DFT results

According to PBE+D3(BJ), ordered GaSe0.25S0.75 (space group P3m1, trigonal) has a calculated band-gap energy of 1.38 eV.

According to r2SCAN+D3(BJ), ordered Sn0.375Ge0.625 (space group Pm, monoclinic) (under 2 GPa pressure) has a calculated band-gap energy of 0.00 eV.

At the PBE level, ZnCdBeS3 (space group P3m1, trigonal) shows a calculated band-gap energy of 1.75 eV.

According to r2SCAN+rVV10, Ni5Pt2IrSi8 (space group Pm, monoclinic) has a calculated band-gap energy of 0.00 eV.

At the HSE06@PBE level, AlGa2As3 (space group I-4m2, tetragonal) (uniaxial strain ε = +3% along [110]) shows a calculated band-gap energy of 1.13 eV.

According to PBEsol, AlGaIn2O6 (space group P-6m2, hexagonal) (-0.5% isotropic strain within the (0001) plane) has a calculated band-gap energy of 1.61 eV.

According to GW (G0W0 from PBE), BeSe (space group P42/mnm, tetragonal) has a calculated band-gap energy of 4.05 eV. In experiments on BeSe (F-43m), the band gap is 4.2 eV.

At the PBEsol level, La3NbO7 (space group Cmcm) shows a calculated band-gap energy of 2.95 eV. In experiments on La3NbO7 (phase not stated), the band gap is 3.9 eV (powder).

At the SCAN level, LaPd2Ge2 (space group I4/mmm) (+3% uniaxial strain along [100]) shows a calculated band-gap energy of 0.00 eV. In experiments on unstrained LaPd2Ge2 (I4/mmm), the band gap is 0 eV (a metal, no gap).

According to PBEsol, HgMgH3F (space group Amm2, orthorhombic) (remark: doubtful: the gap is so narrow that the bands may be crossed or inverted) has a calculated band-gap energy of 0.06 eV.

At the GW (G0W0 from PBEsol) level, InGaAl2N4 (space group P3m1) shows a calculated band-gap energy of 2.03 eV.

According to PBE, CaZrTa2O8 (space group C2) (-0.5% biaxial strain in the (100) plane) has a calculated band-gap energy of 3.54 eV.

According to LDA, InTi2N (space group P63/mmc, hexagonal) (uniaxial strain ε = +3% along [0001]) has a calculated band-gap energy of 0.00 eV. In the lab, unstrained InTi2N (Cr2AlC type, P63/mmc) shows a band gap of 0 eV (a metal, no gap).

According to RPBE, GaIn2N3 (space group Cm, monoclinic) has a calculated band-gap energy of 0.00 eV.

According to r2SCAN, MoCrTi4N6 (space group C2/m, monoclinic) has a calculated band-gap energy of 0.00 eV.

At the revPBE level, Nb5TaN6 (space group P-62m, hexagonal) (-1.6% isotropic strain within the (0001) plane) shows a calculated band-gap energy of 0.00 eV.

According to HSE06, MgZnSi2O6 (space group R3) has a calculated band-gap energy of 6.66 eV.

At the HSE06@PBE level, cubic perovskite ZrBaO3 (initialized in the R3m phase) shows a calculated band-gap energy of 5.06 eV. As measured, ZrBaO3 (Pm-3m) has a band gap of 4.8 eV (cubic perovskite, powder, UV-visible spectroscopy).

At the PW91 level, MoNb5C3B3 (space group P3m1, trigonal) (under 7.5 GPa pressure) shows a calculated band-gap energy of 0.00 eV.

According to PBE, anti-NiAs-type NbN (+2.4% uniaxial deformation along [0001], cell otherwise fixed) has a calculated band-gap energy of 0.00 eV. In the lab, unstrained NbN (Fm-3m) shows a band gap of 0 eV (a metal, no gap).

According to PBEsol, ordered Si0.5Ge0.5 (space group Imm2, orthorhombic) (+0.5% isotropic strain within the (010) plane) has a calculated band-gap energy of 0.32 eV. Experiment gives Si0.5Ge0.5 (alloy, amorphous) an optical gap of 1.43 eV (film, hydrogenated a-Si,Ge:H, about 50 at.% Ge, magnetron sputtered, Tauc plot).

According to HSE06@PBE, Sn3HfO8 (space group R-3m, rhombohedral) has a calculated band-gap energy of 3.50 eV.

According to PBEsol, Ta3CN2 (space group Imm2) (Imm2 order with 33% unlike pairs) has a calculated band-gap energy of 0.00 eV.

According to HSE06, InNaI2O6 (space group Pc, monoclinic) (remark: doubtful: the cell's symmetry or starting geometry may have kept it from a lower structure) has a calculated band-gap energy of 1.82 eV.

At the r2SCAN+rVV10 level, SnZnN2 (space group R3m, rhombohedral) (-2% isotropic strain within the (0001) plane) shows a calculated band-gap energy of 0.00 eV.

At the AM05 level, CuIn4 (space group I4/mmm) (+3% uniaxial strain along [001], other dimensions held) shows a calculated band-gap energy of 0.00 eV.

At the PBEsol level, a sheet of ZrSSe shows a calculated band-gap energy of 0.57 eV.

At the PBEsol level, ordered Ga0.25Al0.75N (space group Cm, monoclinic) ((001)-plane biaxial strain: -2.25%, cell clamped out of plane) shows a calculated band-gap energy of 3.78 eV. As measured, Ga0.25Al0.75N (alloy, wurtzite, P63mc) has a band gap of 5.25 eV (film, 300 K, deep-UV photoluminescence).

According to LDA, Hf2ZrSr3O9 (space group P4/mmm, tetragonal) (-0.75% isotropic strain within the (110) plane) has a calculated band-gap energy of 3.31 eV.

According to HSE06@PBE, WMoS4 (space group P-6m2) (+3% biaxial strain in the (0001) plane) has a calculated band-gap energy of 0.97 eV. As measured, unstrained WMoS4 (alloy, P63/mmc) has a band gap of 1.4 eV (photoluminescence at ambient conditions).

According to LDA+U, HfMgO3 (space group Cmce, orthorhombic) has a calculated band-gap energy of 3.24 eV.

According to PBE, ZrAl2BaO6 (space group P4/mmm, tetragonal) has a calculated band-gap energy of 1.67 eV.